Computed values

CsS$_{2}$Sb (P2$_{1}$/c) by r2SCAN -> cell volume per atom 33.7 Å³ per atom [measured: volume = 32.64 Å³/atom (diffraction)]
linnaeite (Co$_{3}$S$_{4}$) by OFR2 -> cell volume per atom 14.5 Å³ per atom [measured: volume = 14.91 Å³/atom (diffraction)]
C$_{2}$MgNa$_{2}$O$_{6}$ (R$\bar{3}$) by LDA -> cell volume per atom 9.9 Å³ per atom [measured: volume = 10.52 Å³/atom (diffraction)]
Rh2O3 (R-3c) by r²SCANh -> cell volume per atom 10.5 Å³ per atom
Heusler Cu$_{2}$NiSn by RPBE -> cell volume per atom 14.5 Å³ per atom [measured: volume = 13.26 Å³/atom (diffraction)]
FeO$_{4}$Sb$_{2}$ (P4$_{2}$/mbc) by rVV10 -> cell volume per atom 15.8 Å³ per atom [measured: volume = 15.60 Å³/atom (diffraction)]
Ba$_{2}$GdInSe$_{5}$ (Cmc2$_{1}$) by vdW-DF-cx -> cell volume per atom 29.2 Å³ per atom [measured: volume = 29.57 Å³/atom (153 K, diffraction)]
L21 GeRu$_{2}$V by rVV10 -> cell volume per atom 14.0 Å³ per atom
inverse spinel CoFe$_{2}$O$_{4}$ (Imma) by revPBE+D3 (remark: D3 may have made this false) -> cell volume per atom 10.3 Å³ per atom
B2 ScRu (Pm-3m) by revPBE -> cell volume per atom 16.9 Å³ per atom [measured: volume = 16.43 Å³/atom (diffraction)]
chalcopyrite AgAlS2 (I-42d) by r²SCAN+D4 -> cell volume per atom 21.0 Å³ per atom [measured: volume = 20.80 Å³/atom (diffraction)]
MnGa4 (Im-3m) by r²SCAN+D4 -> cell volume per atom 17.0 Å³ per atom
rhodochrosite (manganous carbonate) (R3̄c) by revPBE -> cell volume per atom 11.0 Å³ per atom [measured: volume = 10.28 Å³/atom (diffraction)]
M'-O$_{4}$TaY by BEEF-vdW -> cell volume per atom 12.7 Å³ per atom [measured: volume = 12.21 Å³/atom (diffraction)]
MnNi (P4/mmm) by MS2 -> cell volume per atom 11.5 Å³ per atom [measured: volume = 11.89 Å³/atom (diffraction)]
cubic Hf3N4 (I-43d) by PBE -> cell volume per atom 10.9 Å³ per atom [measured: volume = 10.75 Å³/atom (diffraction)]